Task: estimate the TASK result for Al$_{4}$As$_{2}$NP (P$\bar{4}$m2).
Answer: onset of strong absorption (10 per μm) 3.710 eV, reflectance at 589 nm 21.96 %, refractive index at 589 nm 2.764, extinction coefficient at 589 nm 0.015, refractive index at 193 nm 2.886 and extinction coefficient at 193 nm 2.796

Q: What does LDA (VWN) give for PbZr (I4$_{1}$/amd)?
A: The density of states within about 0.2 eV of the Fermi level is 0.711 states/eV per atom and the mean Fermi velocity is 3.714 10⁵ m/s.

Q: What does DFT-r2SCAN give for C$_{8}$Nb$_{3}$Si$_{5}$ (P3m1)?
A: The density of states within about 0.4 eV of the Fermi level is 0.339 states/eV per atom.

Q: What does WC give for Mn$_{2}$SiV (P4/mmm) (under biaxial strain of +1.5% in the (001) plane)?
A: The density of states within about 0.2 eV of the Fermi level is 0.782 states/eV per atom, the mean Fermi velocity is 2.414 10⁵ m/s, the spin polarisation near the Fermi level is -58.11 %, the largest spin moment on one atom is 0.569 μB, the magnetocrystalline anisotropy (positive for an easy axis) is -0.001 meV/atom and the magnetocrystalline anisotropy per volume (positive for an easy axis) is -0.020 MJ/m³.

Q: What does DFT-PBEsol give for high-temperature BaO$_{3}$Si (pressurized to 3 GPa)?
A: The volume is 15 Å³/atom.

Task: estimate the DFT-PBEsol result for Cs2SnF6 (Fm-3m).
Answer: shear modulus (Hill average) 5.62 GPa, Young's modulus (Hill average) 14.87 GPa, elastic constant C11 21.75 GPa, elastic constant C12 10.22 GPa and elastic constant C44 5.52 GPa

Q: What does evGW0@PBEsol give for PPbRb (P6$_{3}$mc)?
A: The calculated smallest direct gap is 0.841 eV.

Q: What does DFT-PBEsol give for Pb$_{5}$SSe$_{2}$Te$_{2}$ (R3m)?
A: The formation energy is -0.5 eV/atom.

Task: estimate the LAK result for LiLuNiSi (F$\bar{4}$3m).
Answer: hole mass (harmonic mean over directions) 0.295 m_e

Q: What does DFT (LDA) give for AsTe (Fm-3m) (+1% uniaxial strain along [001], other dimensions held)?
A: The density of states within about 0.2 eV of the Fermi level is 0.504 states/eV per atom, the mean Fermi velocity is 15.66 10⁵ m/s, the energy relative to the unstrained cell is 1.243 meV/atom and the uniaxial stress, positive in tension is 1.618 GPa.

Q: What does DFT-r2SCAN give for AgAl$_{2}$CuS$_{4}$ (I$\bar{4}$2m) (under biaxial strain of +1.5% in the (001) plane)?
A: The hole mass (harmonic mean over directions) is 0.705 m_e, the energy relative to the unstrained cell is 2.446 meV/atom and the mean in-plane stress, positive in tension is 1.355 GPa.

Task: estimate the DFT-HSE06 result for Cd4ZnGaN2 (P-6m2).
Answer: formation energy 0.6 eV/atom

Task: estimate the DFT-r2SCAN result for Se$_{4}$SnZn$_{3}$ (I$\bar{4}$2m).
Answer: density 5.030 g/cm³, mean distance to the nearest neighbour 2.520 Å, lattice constant a 5.974 Å, lattice constant c 11.67 Å and mean distance from the Zn site to its 4 nearest neighbours 2.482 Å

Task: estimate the HSE06+D3 result for F$_{2}$GeH$_{3}$NOS (P$\bar{1}$) (pressurized to 0.5 GPa) (remark: doubtful).
Answer: mean electron effective mass 0.76 m_e

Task: estimate the CAM-B3LYP result for BCuGe$_{4}$N$_{4}$ (P$\bar{4}$3m).
Answer: calculated band gap 3.9 eV

Q: What does HSE06+D3 give for CO2 (P42/mnm)?
A: The calculated smallest direct gap is 8.740 eV and the hole mass (harmonic mean over directions) is 3.396 m_e.

Experiment gives unstrained Ba2FeMoO6 (Fm-3m) a saturation moment per atom of 0.372 μB (polycrystal, 10 K, SQUID magnetometry).
Q: What does SOGGA give for double perovskite Ba2FeMoO6 (Fm-3m) (-1.6% biaxial strain in the (110) plane)?
A: The net magnetic moment is 0.4 μB/atom.

Q: What does rVV10 give for Zn2Pd6B (Fm-3m) (remark: doubtful: it includes the strain energy of another functional's geometry)?
A: The formation energy is -0.3 eV/atom.

Q: What does DFT-HSE06 give for BiHf$_{2}$KO$_{6}$ (R3) (remark: doubtful: two programs disagree under PBEsol)?
A: The formation energy is -2.8 eV/atom.

Q: What does DFT (LDA) give for MgCdZnSe3 (P63mc) (at 6 GPa)?
A: The calculated smallest direct gap is 1.354 eV.

Q: What does optB88-vdW give for Ag1 Mo1 Nb2 Ru4 (P4/mmm) ((001) in-plane biaxial strain of -3%, no out-of-plane cell relaxation)?
A: The density of states within about 0.2 eV of the Fermi level is 0.775 states/eV per atom.

Q: What does EAM (force field) give for Ta$_{5}$W$_{3}$ (P4/mmm) ([001] axis strained uniaxially by -1.6%)?
A: The energy relative to the unstrained cell is 2.767 meV/atom and the uniaxial stress, positive in tension is -3.211 GPa.

Q: What does DFT-r2SCAN give for BaGe$_{2}$Sm (Cmcm)?
A: The formation energy is -0.8 eV/atom.

Task: estimate the PET-OMAD-S (machine-learned potential) result for C$_{5}$Si$_{2}$Ta$_{2}$W (R3m).
Answer: bulk modulus 216 GPa

Q: What does DFT-PBEsol give for Cu$_{6}$Fe$_{2}$GeS$_{8}$ (P$\bar{4}$m2) (remark: not the ground state)?
A: The volume is 17 Å³/atom.

Task: estimate the DFT-PBEsol result for Na6CdSn2 (C2/m) (at 2 GPa).
Answer: calculated band gap 0.0 eV

Experimentally, unstrained C6H18AlCl3N2 (Pnma) has a volume of 10.38 Å³/atom (203 K, diffraction).
Task: estimate the r2SCAN+D3(BJ) result for C6H18AlCl3N2 (Pnma) (+2% uniaxial strain along [100]).
Answer: volume 10 Å³/atom

Task: estimate the DFT-HSE06 result for FrRbNaSb (P-3m1).
Answer: calculated smallest direct gap 0.703 eV, shear modulus (Hill average) 6.32 GPa, Young's modulus (Hill average) 15.53 GPa, elastic constant C11 24.94 GPa, elastic constant C12 8.12 GPa and elastic constant C13 6.61 GPa

Q: What does DFT (LDA) give for Ca$_{3}$Cu$_{2}$Mg$_{2}$P$_{4}$ (P$\bar{3}$m1)?
A: The calculated band gap is 0.3 eV.

Q: What does r2SCAN+rVV10 give for Br$_{2}$Sn (Pnma) (under uniaxial strain of +3% in the [001] direction, other dimensions fixed)?
A: The energy relative to the unstrained cell is 1.415 meV/atom and the uniaxial stress, positive in tension is 0.500 GPa.

Task: estimate the DFT-PBEsol result for Co$_{6}$MnTi (P4/mmm).
Answer: volume 10 Å³/atom

Q: What does SCAN give for C10H24N2NiO6 (C2) (at 4 GPa)?
A: The net magnetic moment is 0.0 μB/atom.